According to GGA-PBE, WVS2Se2 (P-6m2, hexagonal) (remark: doubtful: it includes the strain energy of another functional's geometry) has an E_form of -0.74 eV per atom.
According to GGA-PBEsol, InSc5N6 (C2/m, monoclinic) has a reciprocal of the direction-averaged inverse hole effective mass of 0.398 m_0, a modulus of rigidity (Hill average) of 145.9 GPa and a VRH-averaged elastic modulus E of 354.5 GPa.
At the HSE06@PBE level, NaZn2BO3F2 (R32) (at 5 GPa) shows a theoretical Eg of 4.99 eV.
At the SCAN level, anatase hafnium oxide (I41/amd, tetragonal) shows a theoretical Eg of 4.98 eV. In experiments on HfO2 (phase not stated), the band gap is 5.5 eV (approximate).
At the GGA-PBE level, SnHfS4 (P-4m2, tetragonal) (remark: doubtful: it includes the strain energy of another functional's geometry) shows an E_form of -0.74 eV per atom.
At the GGA-PBEsol level, KSnF3 (potassium trifluorostannate(II)) (Pm-3m, cubic) shows a bulk elastic modulus of 44 GPa.
At the MACE-MPA-0 (machine-learned potential) level, Zn3LiB (P6/mmm, hexagonal) shows an E_form of 0.24 eV per atom.
According to GGA-PBEsol, Mg2Ag2CS (P4mm, tetragonal) has a calculated density of 4.906 g/cc, a mean NN distance of 2.227 Å, a unit-cell parameter a of 4.082 Å, a c of 6.266 Å and an average distance from the Ag site to its first coordination shell of 2.972 Å.
According to GGA-PBEsol, Zn2HgCdS4 (P3m1, trigonal) (P3m1 order with 30% unlike pairs) has a cell volume per atom of 22.0 Å^3/atom.
At the HSEsol level, CrTi4NbN6 (P-3m1) shows a magnetic moment of 0.16 μB per atom.
At the r²SCAN level, Hg2Ge2N3Cl3 (R3, rhombohedral) shows a theoretical Eg of 0.55 eV.
According to GGA-PBEsol, MgCuBi (F-43m) (on the lattice of MgCuSn) has a theoretical Eg of 0.00 eV.
According to GGA-PBEsol, Zr2Hf2CN3 (R3m, rhombohedral) (+3% uniaxial strain along [0001]) has an electronic density of states near the Fermi level (within about 0.2 eV) of 0.273 states/eV per atom, a strain energy per atom of 11.82 meV per atom and a uniaxial stress (tension positive) of 10.99 GPa.
According to HSE03, wurtzite boron phosphide has a theoretical lowest direct bandgap of 3.424 eV. Experiment gives BP (F-43m) a smallest direct gap of 4.25 eV (film, photo- and electroreflectance).
According to GGA-PBEsol, ordered Hf0.25Zr0.75O2 (I4/mmm, tetragonal) (remark: doubtful: it includes the strain energy of another functional's geometry) has an E_form of -3.55 eV per atom.
At the r²SCAN level, Cs2Ag4Cl4IBr (Pm) (-0.8% uniaxial strain along [001]) shows a theoretical Eg of 2.62 eV.